Calculated properties

HgZn4S3Se2 (Imm2); DFT-PBEsol; transverse speed of sound in a polycrystal 2.218 km/s; elastic Debye temperature 265.6 K
In3Gd2Ce (P4/mmm); DFT-PBEsol; transverse speed of sound in a polycrystal 1.887 km/s; elastic Debye temperature 211.8 K
SnPdGd (P-62m), keeping the GdPdAl lattice; DFT-PBEsol; transverse speed of sound in a polycrystal 2.417 km/s; elastic Debye temperature 298.4 K
rock-salt HfN (Fm-3m); DFT-HSE06; transverse speed of sound in a polycrystal 3.528 km/s; elastic Debye temperature 515.8 K [experiment: Debye temperature 421 K (B1, calorimetric, computed per mole of metal atoms only, low-temperature specific heat)]
Sn2GeTeSe3 (P1), P1 chemical order, 46% hetero-pairs; PET-OMat-S (machine-learned potential); transverse speed of sound in a polycrystal 1.375 km/s; elastic Debye temperature 150.3 K
BiIn2Se (Fd-3m); PET-OMat-S (machine-learned potential); transverse speed of sound in a polycrystal 1.072 km/s; elastic Debye temperature 117.9 K
Pb5CoGd (P4/mmm); DFT-PBEsol; transverse speed of sound in a polycrystal 1.131 km/s; elastic Debye temperature 129.4 K
CaCoPtSi2 (I-4m2); DFT-r2SCAN; transverse speed of sound in a polycrystal 3.103 km/s; elastic Debye temperature 405.3 K
Ga2STe2 (Imm2); DFT-PBEsol; transverse speed of sound in a polycrystal 1.893 km/s; elastic Debye temperature 205.7 K
MnScGe (P-62m); DFT-r2SCAN; transverse speed of sound in a polycrystal 3.431 km/s; elastic Debye temperature 434.7 K
PdNi3 (I4/mmm); DFT-r2SCAN; transverse speed of sound in a polycrystal 2.949 km/s; elastic Debye temperature 432.2 K
Y2Sc2InN5 (C2/m); MACE-MPA-0 (machine-learned potential); transverse speed of sound in a polycrystal 4.550 km/s; elastic Debye temperature 636.5 K
Ga5NiCoLa (C2/m); SevenNet-0 (machine-learned potential); transverse speed of sound in a polycrystal 1.690 km/s; elastic Debye temperature 220.7 K
NbTaCN (Cm); SevenNet-l3i5 (machine-learned potential); transverse speed of sound in a polycrystal 3.079 km/s; elastic Debye temperature 459.6 K
Co7Mo (P-6m2); DFT-PBEsol; transverse speed of sound in a polycrystal 3.617 km/s; elastic Debye temperature 544.3 K
Ga2Al5P7 (R3m); DFT-PBEsol; transverse speed of sound in a polycrystal 4.085 km/s; elastic Debye temperature 495.3 K
Al2Co4NiCr (R-3m); DFT-PBEsol; transverse speed of sound in a polycrystal 3.171 km/s; elastic Debye temperature 475.6 K
In2Ca3As4 (C2/m); DFT-r2SCAN; transverse speed of sound in a polycrystal 2.026 km/s; elastic Debye temperature 228.9 K
Au2SrBa3O (Cmme); MACE-MPA-0 (machine-learned potential); transverse speed of sound in a polycrystal 1.577 km/s; elastic Debye temperature 162.7 K
TaCo (Cmcm); DFT-r2SCAN; transverse speed of sound in a polycrystal 2.656 km/s; elastic Debye temperature 366.9 K
NbS2 (niobium disulfide) (Pa-3); HSE06+D3(BJ); transverse speed of sound in a polycrystal 2.819 km/s; elastic Debye temperature 362.3 K [experiment: NbS2 (2H, P63/mmc): Debye temperature 259 K (calorimetric, heat capacity)]
ZnAu2MgBa (C2); PET-OMat-S (machine-learned potential); transverse speed of sound in a polycrystal 1.288 km/s; elastic Debye temperature 148.2 K
NiCo5Ir (Cmmm); MACE-MPA-0 (machine-learned potential); transverse speed of sound in a polycrystal 3.152 km/s; elastic Debye temperature 463.1 K
Ag2KCs3P2 (Pm); DFT-HSE06; transverse speed of sound in a polycrystal 1.230 km/s; elastic Debye temperature 126.7 K